Calculated properties

GdZr2B6 [P63/mmc] by r2SCAN meta-GGA => theoretical band gap 0.00 eV
beta-arsenic(III) telluride by r2SCAN+rVV10 => V/N 28.3 Å³/atom; vs measured: As2Te3 (C2/m): volume = 28.47 Å³/atom (diffraction)
La<sub>4</sub>Ga<sub>9</sub>Ge [Amm2] by r2SCAN meta-GGA => density 6.67 g/cm³, E<sub>hull</sub> (compound itself excluded from the hull) 0 meV/atom, cohesive energy E<sub>c</sub> 3.98 eV atom⁻¹, density of states at the Fermi level 0.21 per eV per atom
Rb<sub>8</sub>Mn<sub>4</sub>F<sub>19</sub> [Pm-3m], transition: Curie by r2SCAN+U fit to orders, Monte Carlo => Curie temperature from exchange parameters fitted to energies of magnetic configurations 97 K
Hg4SeF2 [Fmm2] by r2SCAN+D4 => total magnetic moment per atom 0.00 μ_B/atom
KPdO [Cmme] by vdW-DF3-opt2 => V/N 17.4 Å³/atom
LiMn2N3 [P3112] by r2SCAN meta-GGA => density 5.30 g/cm³, cohesive energy E<sub>c</sub> 4.30 eV atom⁻¹, density of states at the Fermi level 0.024 per eV per atom
BaMg<sub>2</sub>MnS<sub>4</sub> [I-42m] by r2SCAN meta-GGA => theoretical band gap 2.11 eV
Pt<sub>2</sub>Te<sub>3</sub> [R-3m], non-spin-polarized by optB86b-vdW => formation enthalpy -0.26 eV atom⁻¹
MoTc<sub>4</sub>N<sub>3</sub> [P-6m2] by DFT (PBEsol) => V/N 10.7 Å³/atom
LaNd<sub>3</sub>Ge<sub>2</sub>S<sub>2</sub> [I4/mmm] by r2SCAN+rVV10 => formation enthalpy -1.72 eV atom⁻¹
LaZrPN<sub>4</sub> [Cmcm] by r2SCAN+rVV10 => V/N 12.8 Å³/atom
FeTiI<sub>4</sub> [P-3m1] by r2SCAN+U => density 4.76 g/cm³, E<sub>hull</sub> (compound itself excluded from the hull) 4 meV/atom
CsLiMnO<sub>3</sub> [Cmcm] by r2SCAN+U => total magnetic moment per atom 0.00 μ_B/atom
chalcopyrite CuGaSe2 [I-42d] by r2SCAN+rVV10 => formation enthalpy -0.56 eV atom⁻¹; vs measured: formation enthalpy = -316.6 kJ/mol, or -0.8203 eV/atom
CuPt3O6 [Cmmm] by r2SCAN meta-GGA => density 11.06 g/cm³, E<sub>hull</sub> (compound itself excluded from the hull) -9 meV/atom, cohesive energy E<sub>c</sub> 4.45 eV atom⁻¹, density of states at the Fermi level 0.16 per eV per atom
Zr<sub>5</sub>Bi<sub>3</sub> [P6<sub>3</sub>/mcm] by DFT (PBE) => density 9.33 g/cm³, E<sub>hull</sub> (compound itself excluded from the hull) 39 meV/atom, cohesive energy E<sub>c</sub> 5.14 eV atom⁻¹, density of states at the Fermi level 1.38 per eV per atom
Gd<sub>6</sub>Ni<sub>2</sub>Sn [Immm] by r2SCAN meta-GGA => total magnetic moment per atom 5.19 μ_B/atom
MnSi(BO3)2 [R-3] by r2SCAN+U => theoretical band gap 5.18 eV
Eckstrom–Adcock carbide (Fe<sub>7</sub>C<sub>3</sub>) [P6<sub>3</sub>mc] by r2SCAN meta-GGA => maximum magnetic moment on an individual atom 2.41 μB, μ_0M_s 1.90 T, magnitude of the spin polarization at the Fermi level 51 %, E(lowest non-FM order) − E(FM) 58 meV per magnetic atom
NaSr<sub>2</sub>OsO<sub>6</sub> [P2<sub>1</sub>/c] by r2SCAN meta-GGA => current spin polarization along the optimal direction 0.0 %, max. AM spin splitting 0.00 eV, average altermagnetic spin splitting 0.000 eV, E(lowest non-altermagnetic order) − E(lowest altermagnetic order) -18.3 meV per magnetic atom
Ta5Sn2Si [I4/mcm] by r2SCAN meta-GGA => density 13.62 g/cm³, E<sub>hull</sub> (compound itself excluded from the hull) 50 meV/atom, cohesive energy E<sub>c</sub> 6.59 eV atom⁻¹, density of states at the Fermi level 0.43 per eV per atom
Ra3NiO5 [I4/mcm] by r2SCAN+U => maximum magnetic moment on an individual atom 1.92 μB, μ_0M_s 0.28 T, magnitude of the spin polarization at the Fermi level 100 %, E(lowest non-FM order) − E(FM) 19 meV per magnetic atom
ScMg<sub>2</sub>Ir<sub>2</sub>Ga<sub>3</sub> [P-6m2] by DFT (PBE) => total magnetic moment per atom 0.00 μ_B/atom